Computed values

rhombohedral Cd1 S7 Zn6 (R3m) | DFT-r2SCAN | average volume per atom: 20.3 Å³/atom
cubic Ga2 Ir1 Ru1 (Fm-3m) | LAK | average volume per atom: 14.1 Å³/atom
trigonal Ge2 Mg1 Sr1 Zn2 (P-3m1), -2.4% biaxial strain in the (0001) plane | SOGGA | average volume per atom: 19.5 Å³/atom
rhombohedral In4 N4 S1 Zn1 (R3m), +1% biaxial strain in the (0001) plane | DFT-r2SCAN | average volume per atom: 16.5 Å³/atom
trigonal Au1 Ni1 Pd1 Sn2 (P3m1), -0.5% biaxial strain in the (10-10) plane | optB88-vdW | average volume per atom: 19.3 Å³/atom
B2 RuAl (Pm-3m) | CHGNet 0.3.0 (machine-learned potential) | average volume per atom: 13.5 Å³/atom; vs observed: volume = 13.39 Å³/atom (diffraction)
hexagonal In1 La1 S2 (P63/mmc) | DFT-HSE06 | average volume per atom: 29.1 Å³/atom
K2NiF4-type Ca2SiO4, +3% biaxial strain in the (100) plane | SOGGA | average volume per atom: 10.9 Å³/atom; vs observed: unstrained Ca2SiO4 (P21/c): volume = 12.24 Å³/atom (diffraction)
rhombohedral Ga1 In3 P1 Sb3 (R3m) | MS0 | average volume per atom: 31.1 Å³/atom
HfZrCSb (P-6m2) | DFT-PBEsol | average volume per atom: 17.2 Å³/atom
A15 Cr3Si, -1% biaxial strain in the (111) plane | DFT-HSE06 | average volume per atom: 10.9 Å³/atom; vs observed: unstrained Cr3Si (Pm-3n): volume = 11.81 Å³/atom (diffraction)
monoclinic Cd1 Mg1 S3 Zn1 (Cm) | PET-OMAD-S (machine-learned potential) | average volume per atom: 22.0 Å³/atom
monoclinic HfO2, at 4 GPa | DFT-HSE06 | average volume per atom: 11.1 Å³/atom; vs observed: HfO2 (P21/c) at ambient pressure: volume = 11.53 Å³/atom (diffraction)
tetragonal Al2 C1 O1 (P-4m2), +2% biaxial strain in the (001) plane | DFT-PBEsol | average volume per atom: 11.2 Å³/atom
orthorhombic Ir1 V5 (Cmmm) | DFT-PBEsol | average volume per atom: 13.0 Å³/atom
rhombohedral Ba2 Cu1 Zn1 (R3m), at 3 GPa | DFT-PBEsol | average volume per atom: 29.7 Å³/atom